DFT results

* rutile GeO₂: DFT-LDA (remark: doubtful: it includes the strain energy of another functional's geometry) formation energy -2.0 eV/atom; vs lab value: formation enthalpy = -580 kJ/mol, or -2 eV/atom (tetragonal, 298 K)
* w-BN in P63mc, neutral B vacancy, 48-atom cell: r2SCAN meta-GGA mean outward shift of the defect site's first shell of neighbours 0.138 Å, largest shift of a host atom 0.140 Å
* Cu2GeSe4 in I-42m, (101) surface, 4.8 Å film: DFT (PBE) density of states within about 0.2 eV of the Fermi level 0.899 states/eV per atom
* Ir: r2SCAN meta-GGA Poisson's ratio (Hill average) 0.242, longitudinal speed of sound in a polycrystal 5.582 km/s, transverse speed of sound in a polycrystal 3.257 km/s, elastic Debye temperature 443.3 K; vs lab value: Poisson's ratio = 0.26 (fcc, 293 K), longitudinal speed of sound = 5380 m/s (fcc, 293 K), transverse speed of sound = 3050 m/s (fcc), Debye temperature = 420 K (cubic)
* AlPO₄(100) surface in I4̄, tetragonal, slab thickness = 10.1 Å: DFT (PBEsol) mean distance to the nearest neighbour 1.585 Å, distance between the film's outermost nuclei 9.280 Å, shortest distance between two atoms 1.468 Å
* Zn₂BeS₃(112̄0) surface in P3m1, trigonal, slab thickness = 7.3 Å: DFT (PBEsol) ionization energy 6.2 eV
* C54 TiSi2 in Fddd, (001) surface, 6.4 Å film: DFT (PBE) mean distance to the nearest neighbour 2.541 Å, distance between the film's outermost nuclei 4.318 Å, shortest distance between two atoms 2.518 Å
* TaP in P6̄m2, hexagonal: RPBE density of states within about 0.2 eV of the Fermi level 0.145 states/eV per atom
* La₄N₂S₃ in Pnnm, orthorhombic: DFT (PBE) lattice constant a 6.802 Å, lattice constant b 15.60 Å, lattice constant c 4.084 Å, density 5.210 g/cm³, mean distance to the nearest neighbour 2.577 Å, shortest distance between two atoms 2.361 Å; vs lab value: a = 6.42, b = 15.814, c = 4.099 Å (single crystal, single-crystal X-ray diffraction, on the paper's own axes)
* Mg₃H₄Se₅ in P3̄m1, trigonal, neutral hydrogen self-interstitial (Hᵢ), 36 atoms/cell: PBE+D3(BJ) largest shift of a host atom 2.721 Å
* C54 TiGe₂(001) surface in Fddd, orthorhombic, slab thickness = 11.0 Å: optB88-vdW work function 4.3 eV
* AuPtBa₂As₂ in P6̄m2, hexagonal: DFT (PBEsol) bulk modulus 68 GPa
* Al2GaB3P6 in Cm: DFT-LDA computed band gap 0.5 eV
* rosiaite-type SrSb₂O₆: HSE06@PBE computed band gap 4.7 eV; vs lab value: band gap = 5.0 eV (powder, optical)
* CdI2 in R3m, sheet, 2 layers: DFT-LDA computed smallest direct gap 2.306 eV; vs lab value: CdI2 (P63mc): smallest direct gap = 3.8 eV (at an unstated temperature, by optical reflectivity, on a single crystal)
* Ge₃N₄ in I4̄3d, cubic, neutral germanium self-interstitial (Geᵢ), 28 atoms/cell: DFT (PBEsol) largest shift of a host atom 1.101 Å
* PbB₂GeO₆ in R3̄, rhombohedral: DFT (PBE) lattice constant a 4.850 Å, lattice constant c 16.84 Å
* corundum-type Ti₂O₃ in R3̄c, rhombohedral: BLYP (remark: doubtful: it includes the strain energy of another functional's geometry) formation energy -3.1 eV/atom; vs lab value: formation enthalpy = -3.1526 eV/atom (β, 298 K)
* PtSnS₂Se₂ in Pm, monoclinic: PET-OMat-S+D3(BJ) (machine-learned potential) volume 21 Å³/atom
* Ge2Si in P3m1, neutral Ge vacancy (site 7 of 8), 36-atom cell, Si-rich: DFT (PBEsol) (remark: doubtful: it includes the strain energy of another functional's geometry) formation energy 3.2 eV
* Sn₂S₃Se(110) surface in Imm2, orthorhombic, slab thickness = 15.7 Å: LAK electron affinity 5.1 eV
* CoMo₂S₄(100) surface in C2/m, monoclinic, slab thickness = 11.3 Å: r2SCAN meta-GGA work function 3.9 eV
* NbOSe in P63mc, sheet, 1 layer: PBE+D3(BJ) formation energy -1.4 eV/atom
* FeCo2B in Pnma: r2SCAN meta-GGA density of states within about 0.4 eV of the Fermi level 0.685 states/eV per atom, spin polarisation near the Fermi level -59.79 %, largest spin moment on one atom 2.749 μB